Calculated properties

BaPbTiSnO6 [F-43m], uniaxial [001] strain of +2.4% / PET-OMAD-S (machine-learned potential) / total energy per atom referenced to zero strain 4.893 meV/atom / uniaxial stress σ (positive in tension) 4.859 GPa
GeSiO4 [Cmmm], biaxially strained by +3% in the (001) plane, cell otherwise fixed / PBEsol / average nearest-neighbour interatomic distance 1.839 Å / shortest O–neighbor distance in the first coordination shell 1.807 Å / distance from O to its farthest first-shell neighbor 2.005 Å
Pb4SeTe3 [R-3m] / rev-vdW-DF2 / volume 34.3 A^3/atom
AuCrO2 [R-3m] / PBEsol (remark: not the ground state; without LO-TO splitting) / highest-frequency Γ mode without LO–TO splitting 618 1/cm
Cd2GeSiN4 [Pc], using the Cd2SnSiN4 cell parameters / PBE / computed Eg (direct) 1.058 eV
Sr2HfSnTe6 [P-3m1], at 3 GPa / MACE-MPA-0 (machine-learned potential) / volume 31.3 A^3/atom
rock-salt TaC / PBEsol / volume 11.0 A^3/atom [observed: volume 11.04 Å³/atom (diffraction)]
AuZr2 [I4/mmm] / MACE-MPA-0 (machine-learned potential) / volume 21.1 A^3/atom [observed: volume 20.52 Å³/atom (diffraction)]
TiTaNbRu3 [Pmm2], biaxially strained by -2.25% in the (001) plane, cell otherwise fixed / PBEsol / average nearest-neighbour interatomic distance 2.615 Å / shortest Ta–neighbor distance in the first coordination shell 2.606 Å / distance from Ta to its farthest first-shell neighbor 3.266 Å
1T-PtS2, using the PtSe2 cell parameters / rev-vdW-DF2 / average nearest-neighbour interatomic distance 2.460 Å / avg. NN distance at the S site (3 neighbors) 2.460 Å
SnGeSi2O8 [Immm] / PBE / ΔEf -1.97 eV atom⁻¹
CaTaNb2O6 [Amm2], -4.5% biaxial strain in the (100) plane / PBE / density of electronic states g(E) within roughly 0.2 eV on either side of the Fermi level 0.443 states/eV per atom